Computed values

Formula; Space group; Case; lab value; Functional; Remark; Result
Ti4SiC2S; P-6m2; (11-20)-oriented surface, 4.6 Å film; -; r²SCAN; -; electronic density of states near the Fermi level (within about 0.2 eV) 0.418 states/eV per atom
ordered Hf0.5Ti0.5S2; C2/m; 2D form, 1 layer; -; HSE06+D3; -; CBM depth below vacuum 5.4 eV
Ba3Cr2S6; R-3c; Sr substituting for Ba, 1 in 12; -; r²SCAN; not the ground state; energy of substitution 0.2 eV
Ir7Rh3; C2/m; (0 1 0)-oriented surface, 3.8 Å film; -; r2SCAN+SOC; doubtful: it includes the strain energy of another functional's geometry; surface energy γ 2.9 J m⁻²
SrCoGa5; P4/mmm; Ba substituting for Sr, 1 in 4; -; r2SCAN+SOC; -; electronic density of states near the Fermi level (within about 0.4 eV) 0.422 states/eV per atom
Si8C7Ge; Pmm2; neutral Si vacancy (site 4 of 6), 32-atom cell; -; r²SCAN; -; electronic density of states near the Fermi level (within about 0.4 eV) 0.137 states/eV per atom
Y2HfO5; C2/c; neutral Y-site vacancy (V_Y), 32-atom cell; -; mTASK; -; "total spin magnetic moment of the cell 3 μB; largest local magnetic moment (spin contribution) 0.747 μB"
NbAs2; C2/m; Bi-for-As substitution (Bi_As) (8-fold site), 1 in 24; -; HSE; doubtful: it includes the strain energy of another functional's geometry; energy of substitution 1.6 eV
Ba2CaNbO6; C2/m; (0 1 0)-oriented surface, 5.9 Å film; -; LDA; doubtful: it includes the strain energy of another functional's geometry; surface energy γ 1.1 J m⁻²
Cs2CuAgCrTe4; Cm; -; -; r²SCAN; -; ΔH_f -0.6 eV per atom
ordered Ga0.75Al0.25As; R3m; neutral As-site vacancy (V_As) (site 7 of 8), 48-atom cell; -; r2SCAN+D4; -; theoretical E_LUMO − E_HOMO 0.000 eV
In2Ga4Te3S3; -; sheet; -; LDA; doubtful; E_vac − E_VBM 5.8 eV
Sb2Se3; P2_1/m; (0 1 0)-oriented surface, 6.0 Å film; Sb2Se3 (orthorhombic, Pbnm setting, Pnma): ionisation energy = 5.13 eV ((100) face, XPS valence band edge and secondary electron cut-off); LDA; -; E_vac − E_VBM 5.9 eV
Heusler TiFe2Ga; -; (1 1 0)-oriented surface, 4.1 Å film; -; GGA-PBEsol; doubtful; net spin moment 0.6 μB/atom
YHfIr2; P4/mmm; -; -; GGA-PBEsol; -; mean atomic volume 18 A^3/atom
Mg3TiRh4; P4/mmm; Pd substituting for Rh, 1 in 16; -; r²SCAN; -; "lattice constant a 4.347 Å; c 6.200 Å; average distance from the impurity site to the 14 nearest atoms 2.858 Å; volumetric strain based on volume per atom 0.345 %"
YbRu2Si2; I4/mmm; neutral Si-site vacancy (V_Si), 25-atom cell; -; BEEF-vdW; -; electronic density of states near the Fermi level (within about 0.4 eV) 0.595 states/eV per atom
BaAsF; C2/m; (010) surface, 4.5 Å film; -; vdW-DF3-opt1; doubtful; electronic density of states near the Fermi level (within about 0.2 eV) 0.323 states/eV per atom
Sr2SbSnAs; P-1; neutral Sn-site vacancy (V_Sn), 30-atom cell; -; BEEF-vdW; -; "theoretical width of the largest electronic gap close to E_F 0.328 eV; theoretical E_LUMO − E_HOMO 0.328 eV"
ordered Mg0.5Zn0.5O; Pmc2_1; (0 1 0)-oriented surface, 5.6 Å film; -; WC; -; CBM depth below vacuum 3.0 eV
AlPS2Se2; P222; neutral S-site vacancy (V_S), 24-atom cell, from the pure elements; -; rVV10; -; formation energy E_f 1.8 eV
Mg2Au2Ag3; C2/m; -; -; PET-OMAD-S (machine-learned potential); -; wavenumber of the lowest-lying optical phonon at the Brillouin zone centre (negative if imaginary) 66.82 cm-1
purple plague (AuAl2); Fm-3m; (3 1 1)-oriented surface, 5.4 Å film; -; GGA-PBEsol; -; surface energy γ 1.6 J m⁻²
IrRh3Cu3; P6_3/m; -; -; PET-MAD-S 1.6 (machine-learned potential); -; mean atomic volume 13 A^3/atom